First-principles data

formula & space group & system & experiment & method & remark & result \\
\hline
sulvanite Cu3NbTe4 & - & - & - & r²SCAN & - & B_0 34 GPa \\
GeHgSe & #11 & - & - & r²SCAN+rVV10 & - & magnetization M 0.0 μ_B/atom \\
As2CaMgSr & #36 & temperature: 300 & - & HSE & - & κ_L along c at 300 K (HSE06, phonon BTE) 2.60 W/(m·K) \\
AlCuGeSe4 & #82 & - & - & r²SCAN & - & volume 23 Å3/atom \\
Ni3Sc3Zn & #63 & - & - & r²SCAN, with independent particles & - & Im(ñ) of the film at 365 nm 2.67; n_film(365 nm) 2.19 \\
BCo6Pa2 & #225 & gap: HSE06 & - & r²SCAN, with independent particles & - & thickness for OD 3 at 193 nm 50 nm; n_film(193 nm) 1.24; Im(ñ) of the film at 193 nm 2.23 \\
B2O6SnZr & #148 & - & - & HSE & - & formation energy -2.5 eV/atom \\
Mo2SeS3 & P3m1 & (01-13) surface & - & r²SCAN+rVV10 & may be polar & surface energy 1.2 J m-2 \\
BrF3RbSb & #2 & - & - & r²SCAN+rVV10 & - & B_0 22 GPa \\
GdPd & Cmcm & - & formation enthalpy -165 kJ/mol, or -0.856 eV per atom (by direct synthesis calorimetry) & r²SCAN & - & formation energy -0.8 eV/atom \\
Rh2Sb2Sr3 & #57 & - & - & r²SCAN & - & magnetization M 0.0 μ_B/atom \\
CaCuSi2(110) surface & #63 & - & - & r²SCAN & - & vacuum work function 2.9 eV \\
K4ZnBi2 & R-3m & - & - & HSE & - & calculated E_gap 1.0 eV \\
CdHg2MgTe4 & #121 & temperature: 300 & - & Boltzmann equation in the hybrid HSE06 & - & direction-averaged lattice thermal conductivity κ_lat at 300 K from the HSE06 phonon BTE 1.26 W/(m·K); lattice thermal conductivity along the least conductive direction at 300 K (BTE, HSE06) 1.05 W/(m·K); anisotropy factor κ_lat(max)/κ_lat(min) at T = 300 K from the BTE with the HSE06 hybrid functional 1.30; average fractional linewidth Γ/ω at T = 300 K from the HSE06 phonon BTE 3.80 %; κ_C/(κ_P + κ_C) at 300 K (phonon BTE, HSE06) 6.00 % \\
In3AlP4 & P-43m & - & In3AlP4 (alloy, P63mc): band gap 2.05 eV (nanostructure, 300 K, cathodoluminescence) & HSE & - & calculated smallest valence-to-conduction band separation at the same k-point 2.02 eV; ρ_calc 4.24 g cm⁻³; energy relative to competing phases 11 meV per atom \\
CuSb3Zr2 & #115 & wavelength: 830, thickness: 10 & - & r²SCAN+rVV10, for the best-conducting or the mean polarisation & above a zero of ε1 at 1.25 eV that is too damped to count & lowest plasmon resonance energy (max-conductivity or avg. polarization) 16.94 eV \\
PbHgSe & Cmme & - & - & r²SCAN+rVV10 & - & volume 28 Å3/atom \\
V6Mo5Rh & Immm & - & - & r²SCAN & - & formation energy -0.2 eV/atom \\
BaLi2O4Pb & #121 & - & - & PBE0 & - & formation energy -1.8 eV/atom \\
ZnWO4 & P2/c & temperature: 300, mass of: Zn, mass: 183.8 & - & Boltzmann equation in r²SCAN, with Zn's mass set to 183.8 & - & off-diagonal share of the phonon thermal conductivity at 300 K from r2SCAN Boltzmann transport with one atomic species assigned a different mass 7.98 %; 4-phonon to total scattering rate ratio τ_4ph⁻¹/τ_tot⁻¹ for heat-carrying modes with one element's mass rescaled (phonon BTE, r2SCAN, 300 K) 10.5 %; phonon MFP at 50% κ_L accumulation at 300 K from the r2SCAN BTE with the atomic mass of one element modified 8.5 nm; κ_ph,a (300 K, r2SCAN BTE, modified mass for one atomic species) 3.83 W/(m·K); b-direction κ_ph at 300 K from the Peierls–Boltzmann equation at the r²SCAN level, with one element assigned a different atomic mass 2.22 W/(m·K); c-axis lattice thermal conductivity at 300 K from the Boltzmann transport equation in r2SCAN with the atomic mass of one element altered 5.75 W/(m·K) \\
Cu2CdSiTeS3 & Cm & - & - & r²SCAN+rVV10 & - & κ_ph,a (300 K, r2SCAN BTE) 3.81 W/(m·K); lattice thermal conductivity along the b axis at 300 K (BTE, r2SCAN) 3.38 W/(m·K); lattice contribution to the c-axis thermal conductivity at 300 K from Boltzmann transport theory at the r2SCAN level 3.41 W/(m·K); phonon MFP at 50% of cumulative κ_L at 300 K from the Boltzmann transport equation with r2SCAN 147.8 nm; average lattice thermal conductivity κ_L at 300 K without isotope scattering (Boltzmann transport equation, r2SCAN) 3.48 W/(m·K); four-phonon scattering rate of heat-carrying phonons normalized to their total rate at 300 K (Boltzmann equation, r2SCAN functional) 15.0 % \\
As2CaHfO8 & #12 & - & - & HSE & - & calculated smallest valence-to-conduction band separation at the same k-point 5.49 eV \\
Sc2Zr5O13 & R3 & - & - & r²SCAN & - & magnetization M 0.0 μ_B/atom \\
FeCo8 & I4/mmm & - & - & r²SCAN & - & ρ_calc 8.93 g cm⁻³; E_coh per atom 4.70 eV/atom; Fermi-level density of states 0.71 per eV per atom \\